DFT results

HSE06 hybrid DFT gives Ga4InAs2P3 (R3m) an electron effective mass m* of 0.10 mₑ.
MACE-MPA-0 (machine-learned potential) predicts that NiMn3N (P-4m2) (remark: doubtful) has a polycrystalline shear modulus in the Voigt-Reuss-Hill approximation of 98.43 GPa, a Young's modulus (Voigt–Reuss–Hill average) of 226.4 GPa, a Γ-point frequency of the computational cell's topmost phonon branch of 701.7 cm^-1, a Poisson's ratio ν_H in the Hill approximation of 0.150, a longitudinal sound speed in the polycrystalline material of 5.658 km/s and a transverse elastic wave velocity in the polycrystal of 3.631 km/s.
r2SCAN meta-GGA predicts that InCr2B2 (Cmmm) (uniaxial strain ∥ [010]: +4.5%) has a ⟨ε_⊥⟩ of -0.939 %.
PET-MAD-S 1.6 (machine-learned potential) gives SnZn2AgSr (Imm2) a formation energy per atom of -0.31 eV/atom.
evGW@r2SCAN predicts that Cd4ZnSSe4 (Imm2) (+4.5% [100]/[010] shear strain) has a calculated band gap E_g of 1.72 eV.
DFT (PBEsol) gives Mg4PdSn (I422) a formation energy per atom of -0.30 eV/atom.
optB88-vdW predicts that Nb2Ta3VC6 (P3m1) has a calculated band gap E_g of 0.00 eV.
DFT-LDA gives TlAgGeF6 (P312) (under biaxial strain of -4.5% in the (0001) plane) a calculated band gap E_g of 2.64 eV.
DFT (PBEsol) predicts that Nb5TiC3 (R3) has an average volume per atom of 13.6 Å^3/atom.
r2SCAN meta-GGA gives ordered Mg0.5Zn0.5Se (R-3m) (remark: without LO-TO splitting) a highest optical phonon frequency at Γ of 272 cm^-1.
HSE06 hybrid DFT predicts that ordered Mg0.5Zn0.5O (P-6m2) (P = 2 GPa) has a calculated min. direct gap of 3.705 eV. Measurements on Mg0.5Zn0.5O (alloy, P63mc) find a band gap of 4.5 eV (film).
DFT (PBEsol) predicts that GaZnTi (P-6m2) has a ⟨ρλ⟩ (orientational average) of 18.92 10⁻¹⁶ Ω m², a basal-plane ρλ of 43.09 10⁻¹⁶ Ω m², a ρ_0λ along c of 8.916 10⁻¹⁶ Ω m², a Poisson's ratio ν_H in the Hill approximation of 0.218, a longitudinal sound speed in the polycrystalline material of 5.925 km/s and a transverse elastic wave velocity in the polycrystal of 3.557 km/s.
r2SCAN+D3(BJ)-ATM predicts that Sc5Y3Sr4O16 (Pm) has a hole effective mass m_h* harmonically averaged over directions of 2.186 mₑ.
DFT (PBEsol) gives Sc5Y3O4 (C2) a calculated band gap E_g of 0.00 eV.
HSE06 hybrid DFT gives PdRb2Cl3Br (Amm2) a formation energy per atom of -1.53 eV/atom.
DD-r2SCANH predicts that AgLiB2Se4 (I-4) (constrained to the LiAgB2S4 lattice) has a calculated min. direct gap of 3.111 eV.
optB88-vdW predicts that ZnAuPd (I4mm) has an average volume per atom of 15.7 Å^3/atom.
MACE-MPA-0 (machine-learned potential) predicts that HgZn3Mg4As4 (P1) (remark: doubtful: it relaxed to a cell whose proportions differ from the given one's by over 8%) has an average volume per atom of 21.2 Å^3/atom.
AM05 predicts that MgSr2Sb2 (Cmc21) has a frequency of the lowest Γ-point optical mode (negative values denote imaginary frequencies) of 57.90 cm^-1.
DFT (PBEsol) gives rock-salt PbSe (Fm-3m) a cell parameter a of 6.103 Å, a crystal density of 8.362 g cm⁻³, an average nearest-neighbor distance of 3.051 Å, a shortest Se–neighbor distance in the first coordination shell of 3.051 Å and a largest Se–ligand distance in the first coordination shell of 3.051 Å. Experiment gives it a = 6.15 Å (300 K) and a density of 8.1 g/cm³ (clausthalite, cubic, single crystal).
MN12-SX gives Ga2SSe2 (Imm2) a calculated min. direct gap of 2.487 eV.
optB86b-vdW predicts that Cu5Pd3 (Cmmm) (uniaxial strain ∥ [001]: +2.4%) has a density of states N(E) averaged over approximately E_F ± 0.2 eV of 0.386 states/eV per atom.
HSE12s predicts that B20 RuGe (P213) (+2% axial strain along [111] at fixed cross-section) has a calculated min. direct gap of 0.708 eV, a strain-induced change in total energy of 6.708 meV per atom and a uniaxial tensile stress (negative in compression) of 7.738 GPa. Experimentally, unstrained RuGe (B20 cubic, P213) has a band gap of 0.15 eV (ceramic, electrical resistivity).
r2SCAN meta-GGA predicts that TiPdGe (F-43m) has a hole effective mass m_h* harmonically averaged over directions of 0.769 mₑ.
r2SCAN meta-GGA predicts that CuBa2O2F (R-3m) (under biaxial strain of +1% in the (0001) plane) (remark: without LO-TO splitting) has a highest optical phonon frequency at Γ of 639 cm^-1.
r2SCAN meta-GGA gives HfNiBi (F-43m) (+3% biaxial strain in the (110) plane) a calculated band gap E_g of 0.00 eV.
r2SCAN meta-GGA gives BaNi2P2 (I4/mmm) (+3.6% biaxial strain in the (001) plane, other dimensions held) a frequency of the lowest Γ-point optical mode (negative values denote imaginary frequencies) of 53.07 cm^-1.
PET-MAD-S 1.6 (machine-learned potential) predicts that Mg2Sn2P3As (C2) (+1.5% biaxial strain in the (001) plane) has a frequency of the lowest Γ-point optical mode (negative values denote imaginary frequencies) of 83.52 cm^-1.
SevenNet-l3i5 (machine-learned potential) predicts that Ga2Ni4LaY (P-6m2) has a formation energy per atom of -0.54 eV/atom.
DFT-LDA gives InNaRb2I2Cl2 (P2/m) an average volume per atom of 35.1 Å^3/atom.
DFT (PBEsol) predicts that AuZr (Pmma) has a formation energy per atom of -0.56 eV/atom.
rVV10 predicts that Ge2BiSbSe6 (R3) has an average volume per atom of 28.1 Å^3/atom.